First-principles data

rhombohedral SrPdBi₂O₆ [R3] by vdW-DF2 -> atomic volume 16 Å3/atom
trigonal Al₆N₂P₃As [P3m1], at p = 8 GPa by DFT (LDA) -> atomic volume 16 Å3/atom
PdAl [Cmcm] by SG4 -> atomic volume 15 Å3/atom
orthorhombic TaMoAuAl₅ [Pmm2], +1% equibiaxial strain in (100) by DFT-PBEsol -> atomic volume 16 Å3/atom
hexagonal hafnium(III) nitride (HfN) [P6₃/mmc] by DFT-HSE06 -> atomic volume 12 Å3/atom [lab value: HfN (Fm-3m): volume = 11.53 Å³/atom (diffraction)]
monoclinic Hg₃Zn₃Se₄Te₂ [Cm] by DFT-r2SCAN -> atomic volume 28 Å3/atom
monoclinic HfPdAu₆ [C2] by DFT-PBEsol -> atomic volume 17 Å3/atom
chalcopyrite CdGeP2 [I-42d], +2.4% biaxial strain in the (110) plane by PET-OMAD-S (machine-learned potential) -> atomic volume 23 Å3/atom [lab value: unstrained CdGeP2 (I-42d): volume = 22.15 Å³/atom (diffraction)]
triclinic C₂H₆N₁₀S₂ [P1̄] by HSE06+D3(BJ) -> atomic volume 11 Å3/atom
monoclinic C₁₂H₃₀I₄N₂ [C2/m], at p = 3 GPa by DFT-r2SCAN -> atomic volume 10 Å3/atom [lab value: C12H30I4N2 (C2/m) at ambient pressure: volume = 11.72 Å³/atom (295 K, diffraction)]
monoclinic Ca₂Au₂Ga₃Al [Cm], ε_[100] = +3.6%, uniaxial by DFT-r2SCAN -> atomic volume 20 Å3/atom
orthorhombic Nb₅Pd [Cmmm] by optPBE-vdW -> atomic volume 18 Å3/atom
triclinic Zn₂HgSe₃ [P1] by PET-OMat-S (machine-learned potential) -> atomic volume 23 Å3/atom
Nb3Ni2AgAl15 [Cm] by DFT-HSE06 -> atomic volume 16 Å3/atom
monoclinic HfTiZr₂O₂ [Pm], Pm site ordering, fraction of unlike pairs = 62% by MACE-MPA-0 (machine-learned potential) -> atomic volume 15 Å3/atom
VPt2S6 [R-3], spins alternating (10-11) planes by rVV10 -> atomic volume 19 Å3/atom
tetragonal LiMnAs [P4/nmm], -0.5% equibiaxial strain in (100) by PET-OMat-S (machine-learned potential) -> atomic volume 16 Å3/atom [lab value: unstrained LiMnAs (P4/nmm): volume = 18.72 Å³/atom (diffraction)]
tetragonal Pd₂CuIn [P4/mmm] by MS1 -> atomic volume 15 Å3/atom
rhombohedral LiTaSe₃ [R3c] by DFT-HSE06 -> atomic volume 22 Å3/atom
cubic V₆SnPb [Pm3̄] by HISS -> atomic volume 15 Å3/atom
Cd3HgS4 [Amm2], -1.5% biaxial strain in the (010) plane by DFT-PBEsol -> atomic volume 26 Å3/atom
orthorhombic elemental nitrogen (N) [Immm], at p = 4.5 GPa by MACE-MPA-0+D3(BJ) (machine-learned potential) (remark: doubtful: it relaxed to a cell whose proportions differ from the given one's by over 8%) -> atomic volume 16 Å3/atom
orthorhombic Ag₃BiO₄ [Amm2] by DFT-PBEsol -> atomic volume 15 Å3/atom
half-Heusler YNiSb, -0.8% equibiaxial strain in (001) by SCAN -> atomic volume 20 Å3/atom [lab value: unstrained YNiSb (F-43m): volume = 20.96 Å³/atom (diffraction)]